crystal, symmetry, system, theory, remark, result, observed
Y3Sc2AlN6, #8, -, GGA-PBEsol, -, cell volume per atom 12.3 Å³ per atom, -
B1 NaF, -, -, LDA, -, calculated minimum vertical band gap 6.401 eV, band gap = 11.9 eV
MoSTe, #160, at 2 GPa, PBE+D2, -, cell volume per atom 20.4 Å³ per atom, -
ScGe2SbS5, -, "sheet, -1% uniaxial strain along a shortest lattice vector", HSE, doubtful, electron affinity (EA) 5.62 eV, -
SnSi5C6, #156, at 4.5 GPa, PET-OMat-S (machine-learned potential), -, cell volume per atom 11.1 Å³ per atom, -
SnGeC14, #115, -, GFN1-xTB (tight binding), -, cell volume per atom 7.3 Å³ per atom, -
Te2MoO9, #123, at 2.5 GPa, GGA-PBE, -, DOS within ~0.4 eV of E_F 0.178 states/eV per atom, -
zinc-blende GaP, -, -, GLLB-SC, -, calculated minimum vertical band gap 3.023 eV, smallest direct gap = 2.78 eV (E0 end point of the alloy series)
SrAl2PbO6, #123, -, GGA-PBEsol, -, cell volume per atom 10.7 Å³ per atom, -
In6PAs2Sb3, #156, -, GGA-PBE, -, formation energy per atom -0.15 eV/atom, -
SiGe, #1, at 2.5 GPa, Tersoff (force field), doubtful: it relaxed to a cell whose proportions differ from the given one's by over 8%, min. optical phonon freq. at Γ (imag. as negative) 116.3 cm-1, -
GeSc4Te7, #164, -, LDA, -, formation energy per atom -1.05 eV/atom, -